Computed values

compound  symmetry  system  functional  remark  result  experiment
Rh5Sn3  P6_3/mcm, No. 193  -  DFT (r2SCAN)  -  ρ 10.33 g/cm³; energy relative to competing phases 115 meV/atom; E_coh 4.91 eV per atom; electronic DOS g(EF) 0.75 per eV per atom  -
Mn2TcO4  Imma, No. 74  -  r2SCAN+U  -  calculated smallest direct gap 0.39 eV  -
ScTaFe4  F-43m, No. 216  -  DFT-PBE  -  net magnetization 1.02 μB/atom  -
LaAcAg2As4  Cm  -  PET-MAD, harmonic (on a structure that the potential relaxed and DFT didn't)  -  MLIP-predicted lowest ω_opt(Γ) (< 0 if imaginary) 48 cm⁻¹; MLIP highest zone-center phonon frequency without the non-analytical correction 173 cm⁻¹; MLIP-predicted frequency of the softest cell-doubling mode (negative for an unstable mode) 27 cm⁻¹; imaginary soft-mode frequency from an ML potential (most negative value, 0 if none) 0 cm⁻¹; phonon ω_max (MLIP) 187 cm⁻¹; MLIP-predicted mean phonon wavenumber 109 cm⁻¹  -
CuFeSeS  Cmm2, No. 35  -  DFT (r2SCAN)  -  ΔHf -0.45 eV per atom  -
Cd2SiTe4  I-4, No. 82  -  HSEsol  -  mean atomic volume 31.6 A^3/atom  -
RbLuTeS  R3m, No. 160  -  r2SCAN+rVV10  -  ρ 5.77 g/cm³; energy relative to competing phases 44 meV/atom; E_coh 4.55 eV per atom  -
MoBeB  I41md  -  DFT (r2SCAN)  -  ΔHf -0.37 eV per atom  -
BaBe2P2  I4/mmm  -  DFT (r2SCAN)  -  ΔHf -0.86 eV per atom  -
KCu3O4  P4/mmm  -  r2SCAN+rVV10  -  shear modulus 30 GPa; Young's modulus of elasticity 79 GPa  -
LiCrO3  Pnma, No. 62  -  r2SCAN+U  -  net magnetization 0.20 μB/atom  -
Pt3Pb4Bi  P6_3/mmc, No. 194  -  DFT (r2SCAN)  -  shear modulus 20 GPa; Young's modulus of elasticity 55 GPa  -
ZrVNi  Cmcm, No. 63  -  DFT-PBE  -  ρ 7.23 g/cm³; energy relative to competing phases 90 meV/atom; E_coh 5.67 eV per atom; electronic DOS g(EF) 1.63 per eV per atom  -
Li2Ti2NbF15  I4/m, No. 87  -  r2SCAN+rVV10  -  ρ 3.19 g/cm³; E_coh 5.14 eV per atom  -
TaNiAl  Cmcm, No. 63  -  DFT (r2SCAN)  the magnetic order is undecided  maximum magnetic moment on an individual atom 0.29 Bohr magnetons; magnetic polarization J 0.00 T; absolute value of the spin polarization at EF 0.0 %; energy gain of the FM state over the most stable alternative spin configuration -3 meV per magnetic atom  -
NaCdPb2  P4/mmm, No. 123  -  DFT (r2SCAN)  -  net magnetization 0.00 μB/atom  -
YRh3In2  P-3m1  no spin  DFT (r2SCAN)  -  shear modulus 62 GPa; Young's modulus of elasticity 164 GPa  -
NaOsSiO6  P312  -  DFT (r2SCAN)  -  ρ 5.27 g/cm³; energy relative to competing phases 152 meV/atom; E_coh 5.19 eV per atom  -
Cu(OH)Cl  P21/c  -  DFT (r2SCAN)  -  ρ 3.75 g/cm³; energy relative to competing phases -4 meV/atom; E_coh 3.47 eV per atom  Cu(OH)Cl (hexagonal): density 3.78 g/cm³
NaMn2Pd4O12  P2/m, No. 10  -  r2SCAN+U  the magnetic order is undecided  maximum magnetic moment on an individual atom 3.38 Bohr magnetons; magnetic polarization J 0.31 T; energy gain of the FM state over the most stable alternative spin configuration 0.0 meV per magnetic atom  -
BiThTe2  P-3m1, No. 164  -  r2SCAN+rVV10  -  ρ 7.38 g/cm³; E_coh 4.46 eV per atom; electronic DOS g(EF) 0.228 per eV per atom  -
Ba2SbBr  Fm-3m, No. 225  -  r2SCAN+rVV10  -  mean atomic volume 35.8 A^3/atom  -
MgBeC4  P4_2/nnm, No. 134  -  DFT (r2SCAN)  -  ΔHf 0.37 eV per atom  -
Bi2TaO5Br  C2/m, No. 12  -  r2SCANh  -  mean atomic volume 20.2 A^3/atom  -
KCoCl4  I4_1/a, No. 88  -  r2SCAN+U  -  ΔHf -1.25 eV per atom  -
LaSeBr  R-3m, No. 166  -  HSEsol  -  calculated band-gap energy 3.70 eV  -
Ba2Mn2SnAs4  P-4m2, No. 115  -  hybrid DFT (HSE06)  -  calculated smallest direct gap 0.84 eV  -
alpha-La2S3  -  -  DFT (r2SCAN)  -  ρ 4.91 g/cm³; energy relative to competing phases -63 meV/atom; E_coh 5.86 eV per atom  density 4.93 g/cm³ (type A); La2S3 (phase not stated): cohesive energy 683.6 kcal/mol
CaTi2O4  Cmcm, No. 63  -  r2SCAN+U  -  mean atomic volume 11.1 A^3/atom  volume 10.87 Å³/atom (diffraction)
NpPd2Cd3  P6/mmm, No. 191  -  DFT-PBE  -  ΔHf -0.14 eV per atom  -
CsTaS3  Cmc2_1, No. 36  -  DFT-PBE  -  mean atomic volume 30.0 A^3/atom  -
Co3O2(BO3)  P2/m, No. 10  -  PBE+U  -  ρ 5.22 g/cm³  -